First-principles data

The (100) surface of TiCd (P4/nmm) (7.2 Å film) was studied in PBE, where its work function equals 3.19 eV.
A (100) slab of orthorhombic ordered PdGe0.5Si0.5 (Pmn21) (d_slab = 5.2 Å) was studied in PBEsol (remark: doubtful: it includes the strain energy of another functional's geometry), where its surface energy equals 1.41 J/m2.
A (110) slab of D03-ordered Fe3Co (d_slab = 4.0 Å) was studied in PBE, where its mean distance to the nearest neighbour equals 2.387 Å, its distance between the film's outermost nuclei equals 2.138 Å and its shortest distance between two atoms equals 2.363 Å.
The (110) surface of Ti2Ag (I4/mmm) (8.1 Å film) was studied in PBE, where its density of states within about 0.2 eV of the Fermi level equals 1.428 states/eV per atom.
A 2D sheet of orthorhombic GaTeCl (Pnnm) (2L) was studied in PBE+D3(BJ), where its mean distance to the nearest neighbour equals 2.367 Å, its height between the outermost atoms equals 12.38 Å and its mean spacing of the layers equals 7.198 Å.
InOBr (Pmmn) was studied in PBE+D3(BJ), where its lattice constant a equals 3.656 Å, its lattice constant b equals 4.083 Å and its lattice constant c equals 8.695 Å. Experiment gives it a = 3.611 Å (quoted from ICSD 24059, on the paper's own axes).
Within LDA, rhombohedral ScIn3O6 (R3) is found to have an electron effective mass of 0.28 m_e.
Within revPBE, a (010) slab of orthorhombic PdAuSn8 (C222) (d_slab = 5.8 Å) (remark: doubtful: it includes the strain energy of another functional's geometry) is found to have a surface energy of 0.30 J/m2.